formula & space group & case & method & remark & result & measured \\
\hline
Cl$_{6}$SiZn & #148 & - & HSE06 & - & density 3.047 g/cm³; mean distance to the nearest neighbour 2.252 Å; lattice constant a 5.999 Å; lattice constant c 16.06 Å; mean distance from the Zn site to its 6 nearest neighbours 2.500 Å & - \\
C$_{3}$Ta$_{2}$VW & #160 & - & r²SCAN & - & density 13.13 g/cm³; mean distance to the nearest neighbour 2.137 Å; lattice constant a 3.063 Å; lattice constant c 29.55 Å; mean distance from the W site to its 3 nearest neighbours 2.097 Å & - \\
CdSb2 & Pa-3 & - & r²SCAN & - & density 6.733 g/cm³; mean distance to the nearest neighbour 2.855 Å; lattice constant a 7.055 Å; shortest distance from Cd to another atom 2.949 Å & - \\
AgInSn$_{2}$Te$_{4}$ & #74 & ordering with Imma symmetry, 62% of pairs unlike & r²SCAN & - & density 6.792 g/cm³; mean distance to the nearest neighbour 3.073 Å; lattice constant a 8.771 Å; lattice constant b 12.34 Å; lattice constant c 8.771 Å & - \\
Cd$_{4}$Se$_{7}$Sn$_{4}$Te & #25 & - & GGA-PBEsol & - & density 5.488 g/cm³; mean distance to the nearest neighbour 2.729 Å; lattice constant a 4.408 Å; lattice constant b 9.921 Å; lattice constant c 11.11 Å; mean distance from the Sn site to its 4 nearest neighbours 2.881 Å & - \\
CTe$_{2}$ & #64 & - & HSE06+D3 & - & density 3.958 g/cm³; mean distance to the nearest neighbour 1.899 Å; lattice constant a 7.355 Å; lattice constant b 6.453 Å; lattice constant c 9.449 Å; mean distance from the Te site to its first shell of neighbours 1.899 Å & - \\
MgGa2HfO6 & R3 & - & r²SCAN & - & density 6.945 g/cm³; mean distance to the nearest neighbour 1.952 Å; lattice constant a 5.131 Å; lattice constant c 13.79 Å; mean distance from the Hf site to its 6 nearest neighbours 2.083 Å & - \\
Pb2Zn6Se4Te3S & Fmm2 & - & HSE06 & - & density 5.655 g/cm³; mean distance to the nearest neighbour 2.549 Å; lattice constant a 8.386 Å; lattice constant b 8.478 Å; lattice constant c 25.40 Å; mean distance from the Zn site to its 4 nearest neighbours 2.553 Å & - \\
SnZr$_{2}$ & #140 & - & r²SCAN & - & density 7.270 g/cm³; mean distance to the nearest neighbour 2.914 Å; lattice constant a 6.933 Å; lattice constant c 5.724 Å; mean distance from the Sn site to its 10 nearest neighbours 2.975 Å & - \\
Ni2BiCuIn8 & P422 & - & r²SCAN & - & density 8.396 g/cm³; mean distance to the nearest neighbour 2.697 Å; lattice constant a 6.817 Å; lattice constant c 5.568 Å; mean distance from the Bi site to its 10 nearest neighbours 3.126 Å & - \\
C$_{3}$N$_{2}$Ti$_{3}$V$_{2}$ & #139 & - & r²SCAN & - & density 5.471 g/cm³; mean distance to the nearest neighbour 2.070 Å; lattice constant a 2.978 Å; lattice constant c 21.19 Å; mean distance from the Ti site to its 6 nearest neighbours 2.118 Å & - \\
Cu$_{3}$NiPd & #15 & - & r²SCAN & - & density 9.868 g/cm³; mean distance to the nearest neighbour 2.522 Å; lattice constant a 4.453 Å; lattice constant b 12.79 Å; lattice constant c 4.459 Å; β of the conventional cell 109.5 ° & - \\
CaLi$_{4}$P$_{2}$ & #166 & - & r²SCAN & - & density 1.868 g/cm³; mean distance to the nearest neighbour 2.557 Å; lattice constant a 4.211 Å; lattice constant c 22.54 Å; mean distance from the Li site to its first shell of neighbours 2.635 Å & - \\
δ-NNb & - & under 1.5 GPa & r²SCAN & - & density 8.314 g/cm³; mean distance to the nearest neighbour 2.202 Å; shortest distance from Nb to another atom 2.202 Å & NNb (fcc, Fm-3m) at ambient pressure: density 8.47 g/cm³ \\
C$_{2}$K$_{2}$MgO$_{6}$ & #166 & - & r²SCAN & - & density 2.811 g/cm³; mean distance to the nearest neighbour 1.627 Å; lattice constant a 5.157 Å; lattice constant c 17.13 Å; mean distance from the K site to its 6 nearest neighbours 2.731 Å & density 2.671 g/cm³ (single crystal), a = 5.154, c = 17.288 Å (single crystal, synchrotron single-crystal XRD) \\
CaIrLa$_{2}$O$_{6}$ & #148 & - & GGA-PBEsol & - & density 7.457 g/cm³; mean distance to the nearest neighbour 2.100 Å; lattice constant a 5.902 Å; lattice constant c 13.42 Å; mean distance from the Ir site to its 6 nearest neighbours 2.002 Å & - \\
Hf2NbSe3Te3 & P3m1 & - & r²SCAN+rVV10 & - & density 7.391 g/cm³; mean distance to the nearest neighbour 2.739 Å; lattice constant a 3.756 Å; lattice constant c 19.66 Å; mean distance from the Nb site to its 6 nearest neighbours 2.735 Å & - \\
AsLiMn & #129 & - & GGA-PBEsol & not the ground state & density 5.674 g/cm³; mean distance to the nearest neighbour 2.396 Å; lattice constant a 3.427 Å; lattice constant c 6.817 Å; mean distance from the Li site to its 12 nearest neighbours 2.682 Å & AsLiMn (LiMnP type, P4/nmm): density 4.02 g/cm³ (measured density) \\
AgSO3 & P21/m & - & GGA-PBEsol & - & density 5.067 g/cm³; mean distance to the nearest neighbour 1.704 Å; lattice constant b 6.600 Å; lattice constant c 6.518 Å; β of the conventional cell 93.40 °; mean distance from the S site to its first shell of neighbours 1.731 Å & - \\
FeNi2Sb & Fm-3m & - & GGA-PBEsol & not the ground state & density 9.432 g/cm³; mean distance to the nearest neighbour 2.564 Å; lattice constant a 5.922 Å; mean distance from the Fe site to its 8 nearest neighbours 2.564 Å & - \\
YAu2InAl & P4/nmm & - & r²SCAN & - & density 9.772 g/cm³; mean distance to the nearest neighbour 2.760 Å; lattice constant a 4.283 Å; lattice constant c 11.57 Å; mean distance from the In site to its 5 nearest neighbours 2.727 Å & - \\
WTaS4 & P-6m2 & - & rev-vdW-DF2 & - & density 7.317 g/cm³; mean distance to the nearest neighbour 2.445 Å; lattice constant a 3.245 Å; lattice constant c 12.27 Å; mean distance from the Ta site to its 6 nearest neighbours 2.459 Å & - \\
Al$_{8}$Ga$_{4}$NiPtY$_{2}$ & #139 & - & r²SCAN & - & density 5.452 g/cm³; mean distance to the nearest neighbour 2.517 Å; lattice constant a 5.855 Å; lattice constant c 16.46 Å; mean distance from the Ni site to its 8 nearest neighbours 2.430 Å & - \\
CaCu5-type LaNi$_{5}$ & - & - & GGA-PBEsol & - & density 8.751 g/cm³; mean distance to the nearest neighbour 2.490 Å; lattice constant a 4.915 Å; lattice constant c 3.922 Å; mean distance from the La site to its 18 nearest neighbours 3.042 Å & density 8.27 g/cm³ (CaCu5 type, calculated from unit cell), a = 5.015, c = 3.97 Å \\